Computed values

SiSn [Fmmm] was studied in PBEsol, where its volume equals 28 Å³/atom.

When unstrained Ba2YNbO6 (Fm-3m) is measured, the volume is 14.99 Å³/atom (diffraction). Within PBEsol, Ba2YNbO6 [Fm-3m] (+1% biaxial strain in the (111) plane) is found to have a volume of 15 Å³/atom.

Within MACE-MPA-0+D3(BJ) (machine-learned potential), ZrHfS₃Se [P3m1] (+1% uniaxial strain along [0001]) is found to have a volume of 23 Å³/atom.

Within r²SCAN, NbHf₅C₆ [C2/m] (-1% biaxial strain in the (001) plane) is found to have a volume of 12 Å³/atom.

Zn₄CuO₅ [R3m] was studied in PBE, where its volume equals 12 Å³/atom.

In the lab, Si (Fd-3m) shows a volume of 20.02 Å³/atom (diffraction). Within PBE, diamond cubic silicon is found to have a volume of 20 Å³/atom.

Within MACE-MPA-0 (machine-learned potential), MnCoFe₂ [P4/mmm] is found to have a volume of 11 Å³/atom.

Within r2SCAN+D3(BJ), Hf2ZrS5Se [P3m1] (-1.5% biaxial strain in the (0001) plane) is found to have a volume of 22 Å³/atom.

NiPd [R3̄m] (-0.5% uniaxial strain along [11-20]) was studied in PBE, where its volume equals 13 Å³/atom.

Within PBEsol, AlInAg₂Se₄ [Fmm2] is found to have a volume of 26 Å³/atom.

Within r2SCAN+rVV10, SnGeO₂ [P4mm] is found to have a volume of 15 Å³/atom.

Li₂HCl [R3̄m] (+2% uniaxial strain along [1-100]) was studied in PBEsol, where its volume equals 13 Å³/atom.

Within PET-OMat-S (machine-learned potential), SnCo₃PtS₂ [R3̄m] (-1.6% uniaxial strain along [0001]) is found to have a volume of 15 Å³/atom.

ZnMg₇O₈ [P2/m] (-3% biaxial strain in the (010) plane) was studied in PBE, where its volume equals 9 Å³/atom.

In the lab, CsPbCl3 (Pm-3m) shows a volume of 35.22 Å³/atom (diffraction). Within PBEsol, cubic cesium lead chloride is found to have a volume of 35 Å³/atom.

Within PBEsol, In₃P₂As [I4̄m2] (+0.8% biaxial strain in the (100) plane) is found to have a volume of 27 Å³/atom.